DFT results

r2SCAN shifted to the HSE06 gap predicts that RbPm(SeO4)2 (space group P-3, no. 147) has a long-wavelength refractive index of 1.62, an electronic dielectric constant of 2.62, a n(589 nm) of 1.64, a double refraction at long wavelengths of 0.033, an optical birefringence at 589 nm of 0.035 and a Vd of 53. r2SCAN shifted to the HSE06 gap gives ramsdellite-type TiO2 a long-wavelength refractive index of 2.28, an electronic dielectric constant of 5.18, a n(589 nm) of 2.36, a double refraction at long wavelengths of 0.257, an optical birefringence at 589 nm of 0.281 and a Vd of 20. In the lab, TiO2 (P42/mnm) shows an electronic permittivity of 6.34 (average over crystal directions). In the lab, TiO2 (anatase, I41/amd) shows a refractive index of 2.55 (powder). In the lab, TiO2 (rutile, P42/mnm) shows a size of the birefringence of 0.287 (at 589 nm). r2SCAN+rVV10 shifted to the HSE06 gap gives Rb4AgAuSb2 (space group C2/m, no. 12) a long-wavelength refractive index of 2.62, an electronic dielectric constant of 6.88, a n(589 nm) of 3.33, a double refraction at long wavelengths of 0.554, an optical birefringence at 589 nm of 1.007 and a lowest photon energy with direct absorption coefficient α_dir ≥ 1 μm⁻¹ of 2.22 eV. r2SCAN+rVV10 shifted to the HSE06 gap gives KGaAl2Br8 (space group R-3, no. 148) a long-wavelength refractive index of 1.84, an electronic dielectric constant of 3.38, a n(589 nm) of 1.88, a double refraction at long wavelengths of 0.009, an optical birefringence at 589 nm of 0.011 and a Vd of 25. r2SCAN+rVV10 shifted to the HSE06 gap predicts that C9H11NO5 (space group P2_1, no. 4) has a long-wavelength refractive index of 1.61, an electronic dielectric constant of 2.60, a n(589 nm) of 1.63, a double refraction at long wavelengths of 0.083, an optical birefringence at 589 nm of 0.086 and a Vd of 64. r2SCAN+rVV10 shifted to the HSE06 gap predicts that C6H4N2O2S (space group P2_1/c, no. 14) has a long-wavelength refractive index of 1.87, an electronic dielectric constant of 3.50, a n(589 nm) of 1.96, a double refraction at long wavelengths of 0.618, an optical birefringence at 589 nm of 0.764 and a Vd of 12. r2SCAN shifted to the HSE06 gap gives PdGeF6 (space group P-31c, no. 163) a long-wavelength refractive index of 1.57, an electronic dielectric constant of 2.47, a n(589 nm) of 1.59, a double refraction at long wavelengths of 0.017, an optical birefringence at 589 nm of 0.021 and a Vd of 46. r2SCAN shifted to the HSE06 gap predicts that Ba2YTaO6 (space group C2/m, no. 12) has a long-wavelength refractive index of 2.01, an electronic dielectric constant of 4.03, a n(589 nm) of 2.05, a double refraction at long wavelengths of 0.006, an optical birefringence at 589 nm of 0.007 and a Vd of 37. r2SCAN+rVV10 shifted to the HSE06 gap predicts that tetragonal BiOBr has a long-wavelength refractive index of 2.44, an electronic dielectric constant of 5.95, a n(589 nm) of 2.56, a double refraction at long wavelengths of 0.204, an optical birefringence at 589 nm of 0.235 and a Vd of 17. In experiments on BiOBr (layered BiOBr, P4/nmm), the refractive index is 2.2 (nanostructure, at 1550 nm, in the basal plane, spectral ellipsometry). r2SCAN+U shifted to the HSE06 gap gives ScMo2O6 (space group P21) a long-wavelength refractive index of 2.67, an electronic dielectric constant of 7.11, a n(589 nm) of 2.73, a double refraction at long wavelengths of 0.170, an optical birefringence at 589 nm of 0.448 and a lowest photon energy with direct absorption coefficient α_dir ≥ 1 μm⁻¹ of 1.29 eV. r2SCAN+rVV10 shifted to the HSE06 gap gives ErSc2In3Se6 (space group C2/m, no. 12) a long-wavelength refractive index of 3.12, an electronic dielectric constant of 9.72, a n(589 nm) of 3.80, a double refraction at long wavelengths of 0.262, an optical birefringence at 589 nm of 0.575 and a lowest photon energy with direct absorption coefficient α_dir ≥ 1 μm⁻¹ of 1.75 eV. r2SCAN shifted to the HSE06 gap gives Li3IrH6 (space group Pnma) a long-wavelength refractive index of 1.96, an electronic dielectric constant of 3.86, a n(589 nm) of 2.01, a double refraction at long wavelengths of 0.044, an optical birefringence at 589 nm of 0.054 and a Vd of 29.